DFT results

1. Zn4Si3GeO12 [P-1]: PBEsol theoretical band-gap energy 3.2 eV
2. CaAsP [Pm, #6]: vdW-DF2 atomic volume 24 Å³/atom
3. KCuTe [P63/mmc, #194], (11-20) slab, thickness t = 4.4 Å: HSE12s (remark: doubtful: it includes the strain energy of another functional's geometry) surface energy σ 0.3 J/m2
4. tetragonal Pt2Si, Pb_Si center, site fraction 1/8: HSE06 (remark: doubtful: it includes the strain energy of another functional's geometry) substitution energy 3.1 eV
5. CdGa2SnO6 [C2/c, #15], (001) slab, thickness t = 11.1 Å: r2SCAN surface energy σ 1.2 J/m2
6. Y6Rh5Ga [C2/m], neutral Ga-on-Rh antisite (site 3 of 3), 24-atom cell: PBEsol electronic density of states near the Fermi level (within about 0.4 eV) 0.559 states/eV per atom
7. CaRuPtSi2 [I-4m2, #119], Ru_Pt⁰ center, cell size N_atoms = 25: HSE06 electronic density of states near the Fermi level (within about 0.4 eV) 0.288 states/eV per atom
8. Rb3KNa2Bi2 [P3m1, #156], Va_Bi⁰ center (site 2 of 2), cell size N_atoms = 32: r2SCAN+SOC theoretical gap between the highest occupied and lowest unoccupied levels 0.000 eV
9. AsPN2F4 [Cm]: TASK (remark: doubtful) directionally averaged hole effective mass (harmonic mean) 3.156 m₀
10. Y5Ir2Sb [Fmmm, #69], Ir_Sb⁰ center, cell size N_atoms = 32: BEEF-vdW electronic density of states near the Fermi level (within about 0.4 eV) 0.873 states/eV per atom
11. Cr3C2 [Cmcm, #63], Ti_Cr center (site 2 of 2), site fraction 1/18: PET-OMat-S (machine-learned potential) substitution energy -1.0 eV
12. CaIr2Ge2 [I4/mmm, #139], Va_Ge⁰ center, supercell size: 25 atoms, reference: pure elements: HSE06 (remark: doubtful: it includes the strain energy of another functional's geometry) E_f 3.6 eV
13. CdZn7SeTe7 [P1, #1]: GW (G0W0@PBE) theoretical largest energy gap near the Fermi level 1.669 eV, theoretical gap between the highest occupied and lowest unoccupied levels 1.669 eV
14. 2H-YCuO2 [P63/mmc]: HSE06 theoretical largest energy gap near the Fermi level 3.976 eV, theoretical gap between the highest occupied and lowest unoccupied levels 3.976 eV; vs measured: YCuO2 (phase not stated): optical gap = 3.5 eV
15. La2Ag4InGa3 [P-4m2, #115]: r2SCAN+D3(BJ)-ATM electronic density of states near the Fermi level (within about 0.4 eV) 0.541 states/eV per atom
16. Cd2Ge2PAs3 [C2, #5]: r2SCAN Debye temperature from elastic constants 284.7 K
17. CrPtNi3 [C2/m, #12]: MACE-MPA-0 (machine-learned potential) incompressibility 205 GPa
18. AlB2N3 [Pm, #6], C_N center (site 4 of 6), site fraction 1/36: HSE06 theoretical largest energy gap near the Fermi level 2.526 eV, theoretical gap between the highest occupied and lowest unoccupied levels 1.662 eV, total spin magnetic moment of the cell 1 μB, largest local magnetic moment (spin contribution) 0.388 μB
19. HfAgZn [I4mm, #107]: vdW-DF-C09 electronic density of states near the Fermi level (within about 0.4 eV) 0.738 states/eV per atom
20. Zr2SnS6 [P-3m1, #164], Te_S center (site 3 of 3), site fraction 1/24: DD-RSH-CAM theoretical largest energy gap near the Fermi level 1.335 eV, theoretical gap between the highest occupied and lowest unoccupied levels 1.335 eV
21. Co5Pd [P4/mmm], (110) surface, 3.6 Å film: r2SCAN electronic density of states near the Fermi level (within about 0.2 eV) 0.868 states/eV per atom, spin polarisation near the Fermi level -71.68 %, largest local magnetic moment (spin contribution) 2.023 μB
22. Rh2AgSi [P4/mmm, #123], Ge_Si center, site fraction 1/8: r2SCAN lattice parameter a 2.882 angstrom, c lattice constant 6.810 angstrom, ⟨d_NN⟩ (dopant site, 8-fold coordination) 2.490 angstrom, per-atom volume change ΔV/V_0 0.562 %
23. ordered Zr0.375Ti0.625N [F222, #22], P_N center (site 2 of 5), site fraction 1/16: LDA (remark: doubtful: it includes the strain energy of another functional's geometry) substitution energy 4.3 eV
24. TiVO4 [Pmma]: WC magnetic moment 0.2 Bohr magnetons per atom
25. IrCu3Al6, (11-20)-oriented film, about 8 Å thick, with cobalt in place of the outermost aluminum: HSE06 magnetic moment 0.6 Bohr magnetons per atom
26. SrMg5P4 [P-3m1, #164], (11-20) slab, thickness t = 4.2 Å: HLE16 ionization potential 5.1 eV
27. FeSb2O6, (100)-oriented film, about 9 Å thick, with sulfur in place of the outermost oxygen: PBEsol average nearest-neighbor distance 2.029 angstrom, thickness excluding van der Waals radii 10.25 angstrom, d_NN between a substituted site and the rest of the film 2.210 angstrom
28. filled skutterudite Co4SnSb12, Va_Sb⁰ center, supercell size: 34 atoms, reference: pure elements: PET-OMat-S (machine-learned potential) E_f -0.6 eV
29. wurtzite-stannite Cu2HgSiS4: HSE06 lattice parameter a 7.634 angstrom, b-axis lattice constant 6.512 angstrom, c lattice constant 6.289 angstrom, ρ 5.141 g/cm^3, average nearest-neighbor distance 2.235 angstrom, mean nearest-neighbour (NN) distance of copper for a coordination number of 4 2.334 angstrom; vs measured: a = 7.592, b = 6.484, c = 6.269 Å (cell quoted from ICSD entry 627928, on the paper's own axes), density = 5.2271 g/cm³ (orthorhombic, X-ray density)
30. LaCu2Sb2Se2O4 [Fmmm], Cd substituting for Cu, 1 in 6: r2SCAN (remark: doubtful: it includes the strain energy of another functional's geometry) substitution energy -0.3 eV
31. Ta3NbV2N3 [P1]: r2SCAN ρ 11.55 g/cm^3, average nearest-neighbor distance 2.074 angstrom, lattice parameter a 4.835 angstrom, b-axis lattice constant 5.170 angstrom, c lattice constant 5.173 angstrom, mean nearest-neighbour (NN) distance of niobium for a coordination number of 3 2.142 angstrom
32. Ca2YAg [P4mm, #99], (110) slab, thickness t = 5.2 Å: r2SCAN+SOC WF 2.8 eV